{"formula": "PbFCl-type CaFCl", "experiment": "volume = 17.23 Å³/atom (diffraction)", "xc": "PET-OMAD-S (machine-learned potential)", "volume [Å³/atom]": 16.7}
{"formula": "hexagonal Cu3P", "sg": "P6_3/mmc", "experiment": "Cu3P (P63cm): volume = 12.48 Å³/atom (diffraction)", "xc": "PET-OMat-S (machine-learned potential)", "volume [Å³/atom]": 12.7}
{"formula": "tetragonal Li2CN2", "sg": "I4/mmm", "case": "at 6 GPa", "experiment": "Li2CN2 (I4/mmm) at ambient pressure: volume = 11.78 Å³/atom (diffraction)", "xc": "PW91", "volume [Å³/atom]": 10.7}
{"formula": "zinc-blende GaAs", "sg": "F-43m", "case": "+1.5% biaxial strain in the (111) plane", "experiment": "unstrained GaAs (F-43m): volume = 22.59 Å³/atom (diffraction)", "xc": "GFN1-xTB (tight binding)", "volume [Å³/atom]": 24.6}
{"formula": "NiCu3", "sg": "P-6m2", "xc": "PET-OMat-S (machine-learned potential)", "volume [Å³/atom]": 11.5}
{"formula": "Ti2CGe MAX phase", "case": "at 12 GPa", "xc": "DFT (LDA)", "volume [Å³/atom]": 12.0}
{"formula": "cubic CuZnY2", "sg": "Fm-3m", "xc": "DFT-PBE", "volume [Å³/atom]": 21.9}
{"formula": "tetragonal ordered GaSb0.5P0.5", "sg": "P-4m2", "xc": "DFT-PBEsol", "volume [Å³/atom]": 24.1}
{"formula": "rock-salt LaTe", "experiment": "volume = 33.22 Å³/atom (diffraction)", "xc": "rev-vdW-DF2", "volume [Å³/atom]": 34.1}
{"formula": "geikielite (MgTiO3)", "sg": "R-3", "case": "at 2.5 GPa", "experiment": "MgTiO3 (R-3) at ambient pressure: volume = 10.25 Å³/atom (diffraction)", "xc": "DFT-PBE", "volume [Å³/atom]": 10.4}
{"formula": "GaP", "case": "+1.5% biaxial strain in the (001) plane", "experiment": "unstrained GaP (F-43m): volume = 20.24 Å³/atom (diffraction)", "xc": "GFN1-xTB (tight binding)", "volume [Å³/atom]": 22.9}
{"formula": "fcc Ir", "sg": "Fm-3m", "case": "at 2.5 GPa", "experiment": "Ir (Fm-3m) at ambient pressure: volume = 14.15 Å³/atom (diffraction)", "xc": "MEAM (force field)", "volume [Å³/atom]": 14.1}
{"formula": "trigonal Al3Pt2", "sg": "P-3m1", "case": "-0.5% uniaxial strain along [0001]", "xc": "DFT-PBE", "volume [Å³/atom]": 16.4}
{"formula": "lonsdaleite Ge", "case": "at 6 GPa", "experiment": "Ge (Fd-3m) at ambient pressure: volume = 22.63 Å³/atom (diffraction)", "xc": "PET-OMAD-S (machine-learned potential)", "volume [Å³/atom]": 21.1}
{"formula": "beta-AlLi", "sg": "Fd-3m", "case": "+2% uniaxial strain along [110]", "xc": "DFT (LDA)", "volume [Å³/atom]": 15.5}
{"formula": "chalcopyrite MgGeAs2", "xc": "PET-OMAD-S (machine-learned potential)", "volume [Å³/atom]": 24.6}